{"compound": "Pb3Ti2SnO9", "space_group": "P4mm", "system": "+2% biaxial strain in the (100) plane", "method": "HSE06", "computed bandgap [eV]": 2.89}
{"compound": "TiSe2O6", "space_group": "P21/c", "system": "-3% biaxial strain in the (100) plane", "method": "SevenNet-0 (machine-learned potential)", "remark": "without LO-TO splitting", "highest Γ-point phonon frequency [cm^-1]": 855}
{"compound": "ZnCd5Se5Te", "space_group": "Cm, #8", "method": "LDA", "remark": "doubtful: the gap is so narrow that the bands may be inverted", "electron band mass [m_0]": 0.04}
{"compound": "Pt3NiTe4", "space_group": "R3m", "system": "-3.6% uniaxial strain along [11-20]", "method": "rev-vdW-DF2", "density of electronic states g(E) within roughly 0.2 eV on either side of the Fermi level [states/eV per atom]": 0.494, "energy difference ΔE with respect to the unstrained lattice [meV/atom]": 7.180, "uniaxial tensile stress (negative in compression) [GPa]": -2.652}
{"compound": "Li4PCl", "space_group": "R-3m, #166", "system": "-4.5% biaxial strain in the (0001) plane", "method": "vdW-DF-cx", "energy difference ΔE with respect to the unstrained lattice [meV/atom]": 20.59, "mean in-plane stress (negative in compression) [GPa]": -4.237}
{"compound": "PbTiO4", "space_group": "Cmmm", "method": "PBE", "volume per atom [Å^3/atom]": 12.7}
{"compound": "alpha-MgCl2", "space_group": "R-3m, #166", "method": "PBE+D3(BJ)", "crystal density [g/cm3]": 2.391, "average nearest-neighbour interatomic distance [Å]": 2.500, "cell parameter a [Å]": 3.615, "cell parameter along the c axis [Å]": 17.53, "average distance from the Mg site to its 6 nearest neighbors [Å]": 2.500, "experiment": "density 2.325 g/cm³ (hexagonal, observed), a = 3.632, c = 17.795 Å (chloromagnesite, 298 K, X-ray diffraction)"}
{"compound": "Al-Nb compound AlNb3", "space_group": "Fm-3m, #225", "method": "PBEsol", "Hill shear modulus [GPa]": 7.23, "VRH-averaged elastic modulus E [GPa]": 21.40, "elastic constant C11 [GPa]": 171.2, "elastic constant C12 [GPa]": 170.3, "elastic constant C44 [GPa]": 21.95, "ν_H": 0.479}
{"compound": "VMoN2 (vanadium molybdenum nitride)", "space_group": "P-6m2, #187", "system": "+1% biaxial strain in the (0001) plane", "method": "PBEsol", "lowest zone-center optical phonon frequency (negative if imaginary) [cm^-1]": 148.8}
{"compound": "Cs4PbSnSe6 (cesium lead tin selenide)", "space_group": "Cm, #8", "method": "rev-vdW-DF2", "computed bandgap [eV]": 1.00}
{"compound": "Ru-Rh-Al compound Ru3Rh2Al5", "space_group": "P4/mmm, #123", "system": "+2% biaxial strain in the (100) plane, other dimensions held", "method": "PBE", "remark": "doubtful: the k-mesh, or the interpolation on it, may be too coarse", "electronic density of states at the Fermi level N(E_F) [states/eV per atom]": 0.586}
{"compound": "Ga2Al2AsSb3", "space_group": "R3m, #160", "method": "LDA", "electron band mass [m_0]": 0.09}
{"compound": "MgZnO2", "space_group": "P3m1", "system": "+2.4% biaxial strain in the (0001) plane", "method": "PBE+D3(BJ)", "computed bandgap [eV]": 1.77, "experiment": "MgZnO2 (alloy, P63mc): band gap 4.5 eV (film)"}
{"compound": "HfMoN2", "space_group": "P-6m2", "system": "+1.6% uniaxial strain along [1-100]", "method": "PBE", "density of electronic states g(E) within roughly 0.2 eV on either side of the Fermi level [states/eV per atom]": 0.444}
{"compound": "VNbS4 (vanadium niobium sulfide)", "system": "ultrathin sheet, +2% biaxial strain in its plane", "method": "SevenNet-0 (machine-learned potential)", "energy difference ΔE with respect to the unstrained lattice [meV/atom]": 8.441, "average in-plane stress σ_2D (+ tensile, − compressive) [N/m]": 2.041}
{"compound": "Pb3ZrTi2O9 (lead zirconium titanium oxide)", "space_group": "Cm, #8", "system": "+1% biaxial strain in the (001) plane", "method": "PET-MAD-S 1.6 (machine-learned potential)", "volume per atom [Å^3/atom]": 13.6}